DFT results

formula  symmetry  case  functional  calculated energy band gap [eV]  experimental value
SnSi3O8  Immm  +3% biaxial strain in the (010) plane  HSE06 hybrid DFT  4.8  -
tantalum dioxyfluoride  P4/mmm  -  GW (G₀W₀@PBE)  3.1  TaO2F (perovskite-type with empty A site, Pm-3m): band gap = 4.1 eV (powder, diffuse reflectance)
Sr2TiPbO6  P4/mmm  -  RPBE  0.3  -
CdSnF4  R-3m  -  GLLB-SC  3.6  -
In2TeSe  R3m  -  GW (G₀W₀@PBE)  0.2  -
CdPbTe2  P-4m2  at the lattice parameters of CdHgTe2  HSE06 hybrid DFT  0.8  -
Sn5MgO6  Pm  -  HSE06@PBE  1.1  -
NbCr4MoC6  P-6m2  -  DFT (PBE)  0.0  -
Li2ZrWO6  R3  -1.5% biaxial strain in the (0001) plane, other dimensions held  HSE06@PBE  5.1  -
tungsten(VI) oxide  Pm-3m  -  HSE06@PBE  2.1  WO3 (P21/c): band gap = 2.6 eV
lithium gallium sulfide  Fdd2  -  DFT-LDA  2.9  LiGaS2 (orthorhombic Pna21): band gap = 4.15 eV (single crystal, optical absorption)
HfZrO4  Pmmn  -0.5% uniaxial strain along [100]  DFT-LDA  4.1  -